DFT results

At the r²SCAN level, W$_{3}$VNi$_{2}$Cu$_{2}$O$_{16}$ (space group P2, No. 3) shows an E$_{f}$ of -1.84 eV atom⁻¹.
At the r²SCAN level, the (11-20) surface of Ba2InPaO6 (space group R-3) shows a surface energy σ of 1.09 J m⁻².
At the r²SCAN level, Ga$_{2}$Sc$_{4}$YSrSi$_{2}$S$_{2}$ (space group Pmmn, No. 59) shows an atomic volume of 20.7 A^3/atom.
According to HSE06, KScO$_{2}$ (potassium scandium oxide) (space group I$\bar{4}$2d, No. 122) has a theoretical VBM–CBM gap of 5.20 eV.
At the r²SCAN level, ThCu$_{2}$Si$_{2}$ (thorium copper silicide) (space group I4/mmm, No. 139) shows a B$_{0}$ of 138 GPa.
According to r²SCAN, pyrite-type palladium diarsenide has an atomic volume of 18.3 A^3/atom. Experimentally, PdAs2 (Pa-3) has a volume of 17.87 Å³/atom (diffraction).
According to r²SCAN, the (201) surface of TiFe2Co2Ni (space group P4/nmm) has a work function φ of 4.28 eV.
At the r²SCAN level, ScW$_{2}$AlB$_{4}$ (scandium tungsten aluminum boride) (space group P6$_{3}$/mmc, No. 194) shows a crystal density of 9.19 g/cm³, an energy relative to competing phases of 95 meV per atom, a cohesive energy per atom of 6.55 eV atom⁻¹ and a total DOS at the Fermi energy of 0.36 per eV per atom.
At the r2SCAN+rVV10 level, CsSc$_{3}$O$_{5}$ (cesium scandium oxide) (space group P$\bar{6}$m2, No. 187) shows a shear modulus of 56 GPa and a Young's modulus of 148 GPa.
At the r2SCAN+rVV10 level, the Cs$_{4}$AsO$_{3}$(01$\bar{1}$5) surface (space group R$\bar{3}$m, No. 166) shows a surface energy σ of 0.20 J m⁻².
At the r2SCAN+rVV10 level, IrRh$_{3}$Bi$_{4}$SrBa$_{7}$O$_{20}$ (space group P1, No. 1) shows an E$_{f}$ of -2.00 eV atom⁻¹.
At the HSE06 level, VO$_{2}$F·H$_{2}$O (space group P1, No. 1) shows a theoretical VBM–CBM gap of 3.37 eV.